Simulation summary

PET-OMat-S (machine-learned potential) predicts that the (110) surface of Ca2AuGa (space group P4/mmm) (10.1 Å film) has an E_surf of 0.5 J/m².

HISS predicts that neutral Cd on the Cl site (Cd_{Cl}) in CsScCdCl6 (space group #149) (27-site supercell) has a calculated largest gap near EF of 2.015 eV, a calculated highest occupied to lowest unoccupied eigenvalue gap of 1.364 eV, a net spin magnetisation per cell of 1 Bohr magnetons and a maximum site-projected spin moment of 0.192 Bohr magnetons.

Experiment gives CaAgSb (Pnma) a volume of 24.75 Å³/atom (diffraction). DFT-LDA predicts that CaAgSb (space group #62) has an atomic volume of 23 Å³/atom.

DFT-LDA predicts that the (10-10) surface of YRuCo2Ga4 (space group R-3m) (4.7 Å film) (remark: doubtful: it includes the strain energy of another functional's geometry) has an E_surf of 1.9 J/m².

Measurements on TaSi2 (P6422) find a formation enthalpy of -28.466 kcal/mol, or -0.41147 eV/atom (298 K). DFT (PBEsol) predicts that hexagonal tantalum disilicide has a ΔHf of -0.6 eV/atom.

r2SCAN meta-GGA gives Ca2LuSbO6 (space group #148) a unit-cell edge length a of 5.712 Å and a cell parameter along the c axis of 13.85 Å.

r2SCAN+rVV10 predicts that TaMo2ReSe8 (space group Pmm2) has a unit-cell edge length a of 3.366 Å, a b-axis length of 12.70 Å and a cell parameter along the c axis of 5.788 Å.

r2SCAN+rVV10 gives a substitutional Sc impurity at the Ca site (Sc_{Ca}) in orthorhombic calcium titanium oxide (on 1 of 8 sublattice sites) (remark: doubtful) a net spin magnetisation per cell of 0.478 Bohr magnetons and a maximum site-projected spin moment of 0.057 Bohr magnetons.

DFT (PBEsol) predicts that a (110)-oriented Ag3Cu7 surface (space group #123) (8.0 Å thick film) has an electronic density of states near the Fermi level (within about 0.2 eV) of 0.309 states/eV per atom.

HSE06 hybrid DFT gives a (10-10)-oriented film of TaPd3 (t_film ≈ 14 Å, surface ∥ parent {10-10}_hex, Au replacing the outermost Pd) a calculated band-gap energy of 0.0 eV.

SevenNet-0 (machine-learned potential) predicts that a neutral vacant Ga site (Va_{Ga}) (next to 4 Fe and 6 Ga) in ZrFe5Ga7 (space group #5) (26-site supercell, all Δμ = 0 relative to the elemental phases) has a formation energy E_f of 0.7 eV.

r2SCAN+rVV10 gives Ge3As2P (space group C2/m) (remark: doubtful: it includes the strain energy of another functional's geometry) a ΔHf of 0.0 eV/atom.